Computed values

crystal, space group, system, functional, result, experiment
CdSb, Pbca, -, vdW-DF3-opt2, a 6.540 Å; b 8.324 Å; cell parameter along the c axis 8.605 Å, "a = 6.47 Å (300 K, on the paper's own axes)"
Mn5Si3O12 garnet, -, -, DFT (PBEsol), average volume per atom 10 Å3/atom, volume 10.40 Å³/atom (diffraction)
Pb2O3, P21/c, -, r2SCAN meta-GGA, E_f -1.1 eV per atom, formation enthalpy -491.7 kJ/mol (298 K)
Cs2CdGe3S8, P212121, on the r2SCAN+rVV10 structure, HSE06 with spin-orbit coupling, computed energy gap 3.4 eV, band gap 3.38 eV (orthorhombic)